Simulation summary

CoC₄N₂H₄Cl₂ (Cmmm), sheet, 3-layer by HSE → maximum atom-resolved spin moment 2.667 μ_B
Mn₂Sr₂OSe₂F₂ (I4/mmm) by r2SCAN+rVV10 → maximum atom-resolved spin moment 4.117 μ_B
tetragonal spinel Rh₂CuO₄ by HISS → maximum atom-resolved spin moment 0.827 μ_B [experiment: ordered moment 0.56 μB (for Cu, reduced by quantum fluctuations, at 4 K, by neutron diffraction, on a powder)]
OsKF₆(112̄0) slab (R3̄), thickness t = 3.8 Å by vdW-DF-C09 → maximum atom-resolved spin moment 1.960 μ_B